Computed values

Cd2SnSe3S [Cm, no. 8] (uniaxially strained by +1.2% along [001]) was studied in B3PW91, where its calculated band gap equals 2.44 eV.

Ga2P2SnO8 [P-3, no. 147] was studied in hybrid DFT (HSE06), where its calculated band gap equals 4.55 eV.

intermetallic Zr4Mg [C2/m, no. 12] was studied in DFT (LDA), where its calculated band gap equals 0.00 eV.

intermetallic NbMoCo [Cm, no. 8] (under an applied pressure of 7.5 GPa) was studied in hybrid DFT (HSE06), where its calculated band gap equals 0.00 eV.

manganese iron cobalt silicide (MnFeCo2Si2) [Pmc21, no. 26] was studied in PBEsol+DMFT, where its calculated band gap equals 0.00 eV.

Within r2SCAN+SOC, vanadium tungsten boride (VWB4) [Pmmm, no. 47] (uniaxially strained by +2% along [100]) is found to have a calculated band gap of 0.00 eV.

intermetallic Ag2Ni5 [I4/mmm, no. 139] was studied in hybrid DFT (HSE06) (remark: doubtful: the cell isn't fully relaxed), where its calculated band gap equals 0.00 eV.

tin gallium sulfide (SnGa4S7) [Pc, no. 7] was studied in hybrid DFT (HSE06), where its calculated band gap equals 3.27 eV. Experiment gives it a band gap of 3.1 eV.

intermetallic TaNiPt [C2/m, no. 12] was studied in TM, where its calculated band gap equals 0.00 eV.

Within HSE12s, InS [Pm-3m] is found to have a calculated band gap of 0.00 eV. Experimentally, InS (orthorhombic, Pnnm) has a band gap of 2.07 eV (4.2 K).

Within rev-vdW-DF2, CdI2-type zirconium ditelluride (uniaxially strained by +1% along [11-20]) is found to have a calculated band gap of 0.00 eV.

Within WC, ordered SnSe0.5Te0.5 [P4/mmm, no. 123] is found to have a calculated band gap of 0.00 eV.

manganese vanadium boride (MnV5B8) [C2, no. 5] (-1% (100) biaxial strain) was studied in hybrid DFT (HSE06), where its calculated band gap equals 0.00 eV.

Within r2SCAN+SOC, VSi4 [Im-3m] is found to have a calculated band gap of 0.00 eV.

Within r2SCAN+D3(BJ), W2TaS4Te2 [P3m1, no. 156] is found to have a calculated band gap of 0.00 eV.

BaMnSb2O8 [C2/m, no. 12] (lattice fixed to that of BaMnAs2O8) was studied in hybrid DFT (HSE06), where its calculated band gap equals 3.47 eV.

Within rev-vdW-DF2, ordered W0.25Mo0.75S0.25Se1.75 [Pm, no. 6] is found to have a calculated band gap of 0.81 eV.

Within hybrid DFT (HSE06), UCd2O5 [C2/c] (+2% biaxial strain in the (001) plane) is found to have a calculated band gap of 3.85 eV.

Hf2Zr2CN3 [P3m1, no. 156] (under an applied pressure of 3 GPa) was studied in r2SCAN+rVV10, where its calculated band gap equals 0.00 eV.

Within DFT (r2SCAN), BaAu2SiS3Se [C2, no. 5] (C2 ordered phase, 40% dissimilar pairs) is found to have a calculated band gap of 1.29 eV.

C34H24S2 [C2/c, no. 15] was studied in r2SCAN+D4, where its calculated band gap equals 0.94 eV.

potassium titanium nitride (K2TiN2) [P-3m1, no. 164] was studied in HISS, where its calculated band gap equals 0.00 eV.

Within DFT-PBEsol, K2CdSiTe4 [I-42m, no. 121] (+3% (110) biaxial strain, out-of-plane dimension fixed) is found to have a calculated band gap of 1.04 eV.

Within hybrid DFT (HSE06), lanthanum zinc hafnium arsenide (LaZnHfAs3) [P21/m, no. 11] (uniaxially strained by -1.2% along [001]) is found to have a calculated band gap of 0.00 eV.